Computed values

## BiSCl (Pnma)
r2SCAN meta-GGA results
average volume per atom: 27 Å³ per atom
measured: volume 25.79 Å³/atom (diffraction)